Calculated properties

Q: What does WC give for tetragonal KO (dipotassium peroxide) [P42/mnm]?
A: The mean atomic volume is 22 Å³/atom.
When KO (Cmce) is measured, the volume is 19.10 Å³/atom (diffraction).

Task: estimate the DFT (r2SCAN) result for tetragonal MgZnSe2 [P-4m2] (+1.5% biaxial strain in the (001) plane).
Answer: mean atomic volume 25 Å³/atom